Calculated properties

| compound | symmetry | system | method | result | experimental value |
|---|---|---|---|---|---|
| KLuP2S6 | Fdd2, No. 43 | - | DFT-r2SCAN | magnetic moment 0.00 μB/atom | - |
| Li5Mn2CuP4 | I-4, No. 82 | - | DFT-r2SCAN | magnetic moment 0.67 μB/atom | - |
| K2FeF5 | P4/mmm, No. 123 | - | r²SCAN+U | density 2.75 g/cm³; energy above competing phases 40 meV/atom | K2FeF5 (orthorhombic, Pn2_1a, Pna21): density = 3.16 g/cm³ (measured density) |
| lithium hexafluorogermanate | P-31m, No. 162 | - | DFT-HSE06 | calculated least direct gap 9.05 eV | - |
| LiAg2O2 | P2/m, No. 10 | - | DFT-r2SCAN | formation energy -0.64 eV/atom | - |
| HfMoO4(TeO3) | P21/c, No. 14 | non-spin-polarized | DFT-r2SCAN | volume 15.2 Å³/atom | - |
| As4OS3·H2O | P1, No. 1 | - | r²SCAN+rVV10 | formation energy -0.53 eV/atom | - |
| sodium bismuth titanate | P4mm, No. 99 | - | DFT-HSE06 | calculated least direct gap 3.92 eV | Bi0.5Na0.5TiO3 (rhombohedral perovskite, R3c): band gap = 3.3 eV |
| NaGaTe2 | I-42d, No. 122 | - | HSEsol | calculated band gap 2.34 eV | - |
| FeCr3O6 | R-3 | - | r²SCAN+U | volume 9.8 Å³/atom | - |
| HSI | P21 | - | r²SCAN+rVV10 | calculated least direct gap 2.10 eV | - |
| NaTeO2Cl | Cmcm, No. 63 | - | r²SCAN+U | formation energy -1.52 eV/atom | - |
| ScCoNiAl | F-43m | - | DFT-r2SCAN | density 5.80 g/cm³; energy above competing phases -17 meV/atom; cohesive energy 4.80 eV/atom; states at Fermi level 0.37 per eV per atom | - |
| Na4Ca5Mn2Te9 | I4/mmm | - | DFT-r2SCAN | volume 30.5 Å³/atom | - |
| BaSrCoWO6 | F-43m, No. 216 | - | r²SCAN+U | volume 13.0 Å³/atom | - |
| ThPaC2 | I41/amd | - | DFT-r2SCAN | formation energy -0.48 eV/atom | - |
| CsCuZrSe3 | Cmcm, No. 63 | - | r²SCAN+rVV10 | energy to give off solid Se 1.48 eV per Se atom; mass that the first step gives off as Se 10.0 % | - |
| Re7B3 | P63mc, No. 186 | - | DFT-PBEsol | volume 11.8 Å³/atom | - |
| Mn(NH3)S | P-1, No. 2 | transition: Néel | r²SCAN linear response | Curie-Weiss temperature by linear response -1289 K | - |
| BaSr3Nb2Mo2O12 | R32, No. 155 | - | DFT-r2SCAN | formation energy -2.90 eV/atom | - |
| LiAgI2 | P4/nmm, No. 129 | - | a fit to the RPA's screening (on r²SCAN's bands) | inverse range of the screening 1.20 Å⁻¹ | - |
| Mn2Ir4CuGa | R-3m, No. 166 | - | DFT-r2SCAN | volume 13.5 Å³/atom | - |
| Cs4Al3Cl13 | R3, No. 146 | - | r²SCAN+rVV10 | density 2.52 g/cm³; energy above competing phases 76 meV/atom; cohesive energy 3.66 eV/atom | - |
| CuCo3S4 | I-42m, No. 121 | - | DFT-r2SCAN | largest atomic moment 2.15 μB; size of the spin polarisation at Fermi level 82 %; lead of parallel spins over the best other order -100 meV per magnetic atom | - |
| TaMnCo2Sb2 | I-42d, No. 122 | - | DFT-PBE | volume 17.4 Å³/atom | - |
| PbAlF5 | P4/nmm | - | r²SCAN+rVV10 | formation energy -3.24 eV/atom | - |
| orthorhombic calcium zirconate | - | - | DFT-r2SCAN | magnetic moment 0.00 μB/atom | - |
| Be2(BO3)Br | C2, No. 5 | - | r²SCAN+rVV10 | bulk modulus 72 GPa | - |
| ScMnBi2 | P-3m1 | - | DFT-r2SCAN | density 8.28 g/cm³; energy above competing phases 55 meV/atom; cohesive energy 3.34 eV/atom; states at Fermi level 0.46 per eV per atom | - |
| Rb3CrF6 | Fm-3m, No. 225 | - | r²SCAN+U+rVV10 | formation energy -3.10 eV/atom | - |
| NiAs-type FeSb | P63/mmc | - | DFT-r2SCAN | formation energy 0.09 eV/atom | formation enthalpy = -10 kJ/mol (298 K) |
| MnO(SeO3) | P21/m, No. 11 | - | r²SCAN+rVV10 | formation energy -1.33 eV/atom | - |